Calculated properties

Formula	Symmetry	System	Method	V/N [Å3/atom]	lab value
Hf₅TaN₆	P2/m	-	vdW-DF-cx	11.4	-
Li3Co3VO8	C2/m	-	PBE+U	9.0	-
In₄TeSe₂S	Fmm2	-	PET-OMat-S (machine-learned potential)	29.8	-
Si₃Ge₂Sn	P3m1	(0001) plane strained biaxially by -0.5%	DFT-r2SCAN	23.0	-
GaAl₇N₈	Pmm2	-	r²SCAN+D4	10.5	-
LaBiAl₂O₆	P4₂/mcm	P = 4 GPa	DFT-r2SCAN	10.6	-
Hf₂CSi	R-3m	P = 8 GPa	optB88-vdW	14.9	-
Cu₂InAlO₄	P-3m1	-	PBE+U	12.3	-
Ru₂PtNi	P2/m	P = 5 GPa	DFT-PBEsol	12.9	-
K3InF6	Fm-3m	-	DFT-PBEsol	18.7	K3InF6 (Fd-3): volume 17.36 Å³/atom (diffraction)
MgSnSe₂	P4/nmm	-	r²SCAN+rVV10	28.9	-
LaGa₂	P6/mmm	-	RPBE	25.1	volume 23.79 Å³/atom (diffraction)